Calculated properties

rhombohedral Cr2Se3 (R-3) by r2SCAN meta-GGA → cell volume per atom 20.5 Å3/atom [expt.: volume 19.49 Å³/atom (diffraction)]
rhombohedral GeInSe₃ (R3̄) by r2SCAN meta-GGA → cell volume per atom 26.8 Å3/atom
rock-salt lanthanum antimonide (Fm3̄m) by GGA-PBEsol → cell volume per atom 33.6 Å3/atom [expt.: volume 33.93 Å³/atom (diffraction)]
tetragonal Zr₃Te (zirconium telluride) (I4̄) by GGA-PBEsol → cell volume per atom 22.2 Å3/atom
rhombohedral Pd₇MoSe₁₆ (palladium molybdenum selenide) (R3̄) by r2SCAN+rVV10 → cell volume per atom 19.7 Å3/atom
orthorhombic CaMo₂O₄ (calcium molybdenum oxide) (Pnma) by r2SCAN+U → cell volume per atom 11.9 Å3/atom
YTh2 (P-3m1) by r2SCAN+D4 → cell volume per atom 32.1 Å3/atom
tetragonal Ca-Zn-Ga compound CaZnGa₃ (I4mm) by r2SCAN meta-GGA → cell volume per atom 19.1 Å3/atom
orthorhombic Rb₃GaSb₂ (rubidium gallium antimonide) (Ibam) by r2SCAN+rVV10 → cell volume per atom 40.5 Å3/atom
monoclinic AlAsGa₂Se₃ (Cm) by r2SCAN meta-GGA → cell volume per atom 24.6 Å3/atom
monoclinic CdCu₂S₂Se₂Sn (C2) by r2SCAN meta-GGA → cell volume per atom 22.8 Å3/atom
CaAsP2 (P-1) by r2SCAN meta-GGA → cell volume per atom 21.3 Å3/atom
orthorhombic ZrNbGe (zirconium niobium germanide) (Pnma) by r2SCAN meta-GGA → cell volume per atom 18.6 Å3/atom
trigonal PbIr₂O₆ (lead iridium oxide) (P3̄1m) by r2SCAN meta-GGA → cell volume per atom 13.5 Å3/atom
rhombohedral TlAgO₂ (thallium silver oxide) (R3̄m) by r2SCAN+rVV10 → cell volume per atom 16.0 Å3/atom
Ag8In7ZrTe8Se8 (C2) by r2SCAN+rVV10 → cell volume per atom 30.5 Å3/atom